Calculated properties

compound	space group	case	functional	remark	calculated band gap [eV]	measured
zinc-blende CdSe	F-43m	at 1 GPa	GW (G0W0 from PBE)	-	1.33	CdSe (sphalerite, F-43m) at ambient pressure: band gap 1.7 eV (300 K, direct)
vacancy-ordered double perovskite Cs2SnCl6	Fm-3m	at 1.5 GPa	GGA-PBEsol	-	2.42	Cs2SnCl6 (Fm-3m) at ambient pressure: optical gap 4.89 eV (powder, diffuse reflectance)
CdHgSe2	P-4m2	-	r2SCAN+SOC	doubtful: so small a gap may close between the k-points	0.08	-
C15 CaPd2	-	-	r²SCAN	-	0.00	-